DFT results

N4Ta3W3 (P4mm) | PBEsol | volume 11.5 A^3/atom
CN2Ta2Ti (P-6m2) | PET-OMat-S (machine-learned potential) | E_f -1.02 eV/atom
SSe3Sn2 (P-3m1), P-3m1 site ordering, fraction of unlike pairs = 12% | PBE+D3(BJ) | E_f -0.41 eV/atom
Al3GaN4 (P3m1), under uniaxial strain of -1.6% in the [0001] direction | PBEsol | computed direct gap E_g,dir 3.432 eV [observed: Al0.75Ga0.25N (alloy, wurtzite, P63mc): band gap = 5.25 eV (film, 300 K, deep-UV photoluminescence)]
Cd2SeTe4Zn3 (R3m) | MACE-MPA-0 (machine-learned potential) | E_f -0.51 eV/atom
CdO3Sn2 (C2/m), under uniaxial strain of +1.2% in the [010] direction | PET-OMAD-S (machine-learned potential) | ΔE vs. the undeformed cell 1.131 meV/atom | uniaxial stress (tension positive) 1.667 GPa
WMoS2Te2 (P3m1) | rVV10 | E_f -0.43 eV/atom
HgMg2SeTe2 (I-4m2), constrained to the Cd2HgSeTe2 lattice | HSE03 | computed band gap E_g 1.31 eV
Al3InP4 (P-43m), +1% strain along [001], no Poisson relaxation | GFN1-xTB (tight binding) | ΔE vs. the undeformed cell 0.679 meV/atom | uniaxial stress (tension positive) 0.958 GPa
AsNb (I41md), +3% (100) biaxial strain, out-of-plane dimension fixed | PBEsol | ⟨d_NN⟩ 2.653 Å | shortest Nb–X distance (X in the first shell) 2.648 Å | longest Nb–neighbour distance in the first coordination sphere 2.661 Å
GeSi3 (R3m), +1.5% biaxial strain in the (0001) plane | LDA | volume 20.5 A^3/atom
Br5Cr2I, two-dimensional (2D) nanosheet, both in-plane lattice constants changed by -2% | r2SCAN+rVV10 | largest atomic spin magnetic moment 2.807 μ_B